First-principles data

* cubic Sc2O3 [Ia-3], gap: HSE06, wavelength: 589, thickness: 500: r2SCAN with independent particles and HSE06's gap, at long wavelengths long-wavelength refractive index (IPA) 1.977, long-wavelength birefringence in the independent-particle approximation 0.000 [measured: refractive index = 1.88 (at 550 nm)]
* stannite-type Cu2ZnGeS4, gap: own, wavelength: 589, thickness: 500: r2SCAN with independent particles and r2SCANh's gap, at long wavelengths long-wavelength refractive index (IPA) 2.683, long-wavelength birefringence in the independent-particle approximation 0.126 [measured: Cu2ZnGeS4 (I-4): refractive index = 2.65 (at 886 nm, variable-angle spectroscopic ellipsometry)]
* Cu3ScSe3 [R-3], gap: HSE06, wavelength: 589, thickness: 500: r2SCAN with independent particles and HSE06's gap, at long wavelengths long-wavelength refractive index (IPA) 3.156, long-wavelength birefringence in the independent-particle approximation 0.219
* orthorhombic Ba2SiO4, gap: HSE06, wavelength: 589, thickness: 500: r2SCAN with independent particles and HSE06's gap, at long wavelengths long-wavelength refractive index (IPA) 1.796, long-wavelength birefringence in the independent-particle approximation 0.023 [measured: refractive index = 1.83 (at 589 nm, greatest principal value)]
* InAsS3 [Cmc21], gap: own, wavelength: 1064, thickness: 500: r2SCAN with independent particles and HSEsol's gap, at long wavelengths long-wavelength refractive index (IPA) 3.083, long-wavelength birefringence in the independent-particle approximation 0.307
* TmMn2O5 [Pbam], gap: HSE06, wavelength: 365, thickness: 500: r2SCAN with independent particles and HSE06's gap, at long wavelengths long-wavelength refractive index (IPA) 2.29, long-wavelength birefringence in the independent-particle approximation 0.131
* chalcopyrite LiGaTe2, gap: HSE06, wavelength: 589, thickness: 500: r2SCAN with independent particles and HSE06's gap, at long wavelengths long-wavelength refractive index (IPA) 2.58, long-wavelength birefringence in the independent-particle approximation 0.029
* Ag2InGaS4 [I-4], gap: HSE06, wavelength: 248, thickness: 500: r2SCAN with independent particles and HSE06's gap, at long wavelengths long-wavelength refractive index (IPA) 2.43, long-wavelength birefringence in the independent-particle approximation 0.032